First-principles data

1. Mo2AgTe4 (Fd-3m): revTPSS density of states within about 0.4 eV of the Fermi energy 0.515 states/eV per atom, spin polarization ratio near the Fermi energy 35.45 %, maximum local spin moment 2.218 Bohr magnetons
2. SnSi₆C₃ (#8), at 9 GPa: GFN1-xTB (tight binding) density of states within about 0.2 eV of the Fermi energy 0.343 states/eV per atom
3. HfTiMo₂Si₄ (#6): r²SCAN unit cell dimension a 4.924 Å, lattice parameter b 3.896 Å, c lattice constant 6.210 Å, density ρ 7.397 g/cc, mean distance to the closest neighbouring atom 2.507 Å, lattice parameter β (conventional cell) 90.73 deg
4. AsSbSTe2, sheet, +1.6% biaxial strain in its plane: HSE06+D3(BJ) calculated band gap 1.2 eV
5. In8Te2Se3S3 (P3m1), +1.6% uniaxial strain along [1-100]: PBE+D3(BJ) strain-induced change in total energy 1.216 meV per atom, uniaxial stress (tension positive) 0.831 GPa
6. Sn3SSe5 (P3m1), -3% uniaxial strain along [0001]: PBE+D3(BJ) (remark: doubtful: the gap is so narrow that the bands may be inverted) direction-averaged hole mass mh (harmonic mean) 0.526 mₑ
7. LaCoAgSi₂ (#119): PET-OMat-S (machine-learned potential) compression modulus 103 GPa
8. CdHg2Zn2Te5 (Imm2), +2.25% uniaxial strain along [100]: r2SCANh calculated band gap 1.0 eV
9. beta-BiPd: GGA-PBEsol density of states within about 0.4 eV of the Fermi energy 0.451 states/eV per atom
10. AgCrSeTe (#160), +3% biaxial strain in the (0001) plane: GGA-PBE density of states within about 0.2 eV of the Fermi energy 0.479 states/eV per atom, mean Fermi speed 3.250 10⁵ m/s, spin polarization ratio near the Fermi energy 99.72 %, maximum local spin moment 2.891 Bohr magnetons
11. Ba₃ZrHf₂O₉ (#123), +0.5% biaxial strain in the (001) plane: GGA-PBEsol CBM effective mass 0.51 mₑ
12. HfTi₄Nb₂N₇ (#160): MACE-MPA-0 (machine-learned potential) wavenumber of the lowest-lying optical phonon at the Brillouin zone centre (negative if imaginary) 69.47 cm-1
13. Sb₂GaP₂As (#156): GGA-PBE calculated band gap 0.0 eV
14. WTe₂, freestanding sheet, -1.6% uniaxial strain in its plane, at right angles to a shortest lattice vector: RPBE EA 3.3 eV
15. Mn5B2Si (I4/mcm): r²SCAN ΔHf -0.4 eV/atom
16. Ge8STe7 (Pmmm): GGA-PBEsol average volume per atom 25 A^3/atom
17. TiVO4 (P-421m): LAK magnetic moment 0.2 Bohr magnetons per atom
18. NiCu (#65), at 3 GPa: GGA-PBE mean Fermi speed 3.267 10⁵ m/s
19. β-MoSi2 (P6222), +3% biaxial strain in the (0001) plane, other dimensions held: r²SCAN wavenumber of the lowest-lying optical phonon at the Brillouin zone centre (negative if imaginary) 193.3 cm-1
20. ordered Mg₀.₆Cd₀.₄O (#71): MACE-MPA-0 (machine-learned potential) average volume per atom 11 A^3/atom
21. Li₂CoGeO₄ (#10): DFT-LDA density of states within about 0.2 eV of the Fermi energy 0.450 states/eV per atom, spin polarization ratio near the Fermi energy -74.84 %, maximum local spin moment 2.493 Bohr magnetons
22. YBiTe₂ (#156), +5.4% shear strain between [1-100] and [0001]: PBE+D3(BJ) strain-induced change in total energy 6.671 meV per atom, shear stress 1.154 GPa
23. InAlO₃ (#194), -1.5% biaxial strain in the (0001) plane: r²SCAN CBM effective mass 0.30 mₑ
24. La4Y2O9 (C2/m), +1% biaxial strain in the (001) plane: MACE-MPA-0 (machine-learned potential) average volume per atom 16 A^3/atom
25. Ni₅B₃O₉F (#8): PBE+U average volume per atom 10 A^3/atom
26. TiS2 (P-3m1), +3% biaxial strain in the (0001) plane: DFT-LDA (remark: doubtful) density of states within about 0.2 eV of the Fermi energy 0.179 states/eV per atom
27. NbCrN2 (P-6m2): MACE-MPA-0 (machine-learned potential) (remark: without LO-TO splitting) highest Γ-point phonon frequency 489 cm-1
28. SrHg₂SnO₅ (#156): PBE+D3(BJ) ΔHf -1.0 eV/atom
29. Ga₆N₅P (#8), +4.5% uniaxial strain along [010]: MACE-MPA-0 (machine-learned potential) strain-induced change in total energy 13.59 meV per atom, uniaxial stress (tension positive) 7.200 GPa
30. CoPt (#221): LAK ΔHf -0.2 eV/atom [experiment: CoPt (P4/mmm): formation enthalpy = -25 kJ/mol (thermochemical compilation)]
31. Ge₂Si (#44), at 2 GPa: GFN1-xTB (tight binding) average volume per atom 23 A^3/atom
32. TaPtS₃Se, freestanding sheet, -2% biaxial strain in its plane: GGA-PBE (remark: doubtful) work function Φ 4.9 eV